First-principles data

1. t-lanthanum niobate: DFT (LDA) calculated direct gap Eg,dir 4.209 eV; vs lab value: LaNbO4 (monoclinic fergusonite, C2/c): band gap = 4.35 eV (powder, UV-vis diffuse reflectance)
2. KAs4O6Br (space group P6/mmm): DD-RSH-CAM calculated direct gap Eg,dir 5.707 eV
3. Sr2CdO3 (space group P-3m1): optB88-vdW calculated direct gap Eg,dir 2.317 eV
4. α-zirconium nitride chloride: r2SCAN50 calculated direct gap Eg,dir 5.771 eV; vs lab value: ZrNCl (R-3m): smallest direct gap = 3.4 eV (at an unstated temperature, by optical absorption)
5. Al3PSb2 (space group I-4m2), at a pressure of 1.5 GPa: DFT (r2SCAN) calculated direct gap Eg,dir 1.184 eV
6. thallium(I) arsenate (Tl3AsO4) (space group P6_3): DFT (LDA) calculated direct gap Eg,dir 2.553 eV
7. RbNaBe2P2 (space group P4mm): optB88-vdW calculated direct gap Eg,dir 0.920 eV
8. MgCd3SSe3 (space group R3m): DD-RSH-CAM calculated direct gap Eg,dir 2.342 eV
9. BSF (space group R3m): DFT (LDA) calculated direct gap Eg,dir 4.360 eV
10. NbSe2IBr (space group P-1): optB86b-vdW calculated direct gap Eg,dir 0.957 eV
11. CuAl2AsS2 (space group I-4m2), constrained to the CuGa2AsS2 lattice: N12 calculated direct gap Eg,dir 1.220 eV
12. LaSeCl (space group Pmmn): DFT (LDA) calculated direct gap Eg,dir 2.315 eV